Crystal  Symmetry  Method  Volume [Å³ per atom]  measured
Sc6Se5  C2/m  r²SCAN  21.3  -
Tm₃S₄  No. 65  r2SCAN+rVV10  22.3  -
Al₃RuNb₂  No. 194  r²SCAN  15.4  -
SnPb₄TeS₄  No. 160  HSE06+D3  26.3  -
Ca₂PF  No. 59  r²SCAN  21.2  -
Cr₃Li₂SbO₈  No. 186  r2SCAN+U  10.1  -
NpRh8  I4/mmm  r²SCAN  14.7  -
scheelite ReRbO₄  -  HSE  19.6  -
Er₂CTe  No. 194  r2SCAN+rVV10  21.3  -
Cu₂SiTe₂Se  No. 36  r²SCAN  24.1  -
La5Ni6In11  Cmmm  r²SCAN  22.0  -
D022 Al₃V  No. 139  r²SCAN  14.4  -
Au₃NiSc₄  No. 123  r²SCAN  18.4  -
wurtzite InSb  P63mc  r2SCAN+rVV10  34.7  InSb (F-43m): volume 33.98 Å³/atom (diffraction)
Sc3Ni8Au  R3m  r²SCAN  13.2  -
Ti₄Fe₆O₁₅  No. 2  r2SCAN+U  10.5  -
ordered GdI₀.₅Cl₂.₅  No. 38  r²SCAN  28.6  -
Mg₆GeO₈  No. 225  HSE06+D3  9.5  -
SrAg2Sn2  I4/mmm  r²SCAN  25.7  volume 25.58 Å³/atom (diffraction)
rocksalt HfN  -  r²SCAN  11.5  volume 11.53 Å³/atom (diffraction)
Ni3RuSi4  Pm  r²SCAN  12.3  -
MgPt8  I4/mmm  r²SCAN  15.2  -
Ti₃Sc₄O₁₂  No. 2  r²SCAN  10.7  -
TiSi₂O₆  No. 15  r²SCAN  11.6  -
Ti4GeSi7  I212121  r²SCAN  14.2  -
Zn₁₆RhLa₂  No. 160  r²SCAN  16.2  -
AgMgVO4  Pnma  r²SCAN  12.0  -
YVO₈Se₂  No. 39  r2SCAN+rVV10  12.6  volume 12.89 Å³/atom (298 K, diffraction)
IrPTe  No. 61  HSE06+D3  17.9  -
Ti4AlC3  P63/mmc  r²SCAN  12.1  -
ScPtAl  P63/mmc  r²SCAN  17.1  -
BaGe₂O₅  No. 64  r2SCANh  12.2  -